Simulation summary

| Crystal | Space group | System | expt. | Theory | Remark | Volume per atom [A^3/atom] |
|---|---|---|---|---|---|---|
| Mo2 Re1 S8 W1 | Pmm2, no. 25 | - | - | GFN1-xTB (tight binding) | doubtful: it relaxed to a cell whose proportions differ from the given one's by over 8% | 17.5 |
| TiSiO4 | Cmmm | - | - | WC | - | 9.2 |
| C8 Si7 Sn1 | P3m1, no. 156 | - | - | MACE-MPA-0 (machine-learned potential) | - | 11.2 |
| orthorhombic KNbO3 | - | - | volume 12.94 Å³/atom (diffraction) | PET-OMat-S (machine-learned potential) | - | 13.7 |
| Al2 Ga1 In1 Sb4 | R3m, no. 160 | - | - | DFT (PBEsol) | - | 30.3 |
| CuSbCl2I2 | P3m1 | - | - | PBE+D3(BJ) | - | 27.8 |
| Al1 As5 In4 | R3m, no. 160 | - | - | SevenNet-l3i5 (machine-learned potential) | - | 28.4 |
| Ag2 Cu1 Sn1 | Pmm2, no. 25 | - | - | DFT (PBE) | - | 18.2 |
| I1 Mg1 N3 Zr2 | P4/mmm, no. 123 | - | - | optB86b-vdW | - | 15.4 |
| InGa2As3 | I-4m2 | +0.8% biaxial strain in the (001) plane | - | DFT (PBEsol) | - | 24.7 |
| Pb3Si5 | Pmm2 | - | - | DFT (PBE) | - | 27.9 |
| O6 Sr2 Ti1 Zr1 | Pmm2, no. 25 | - | - | DFT (PBE) | - | 13.6 |
| Hg5 S3 Se1 Te1 | R3m, no. 160 | -4.5% (0001) biaxial strain | - | Stillinger-Weber (force field) | - | 25.9 |
| O6 Pb1 Ru1 Sr1 Zr1 | I-4, no. 82 | - | - | DFT (PBEsol) | - | 12.9 |
| hexagonal CsMgCl3 | - | -0.5% (0001) biaxial strain | - | PET-OMat-S+D3(BJ) (machine-learned potential) | - | 27.9 |
| GdNi9Zn2 | R-3m | - | - | PBE+U | - | 12.9 |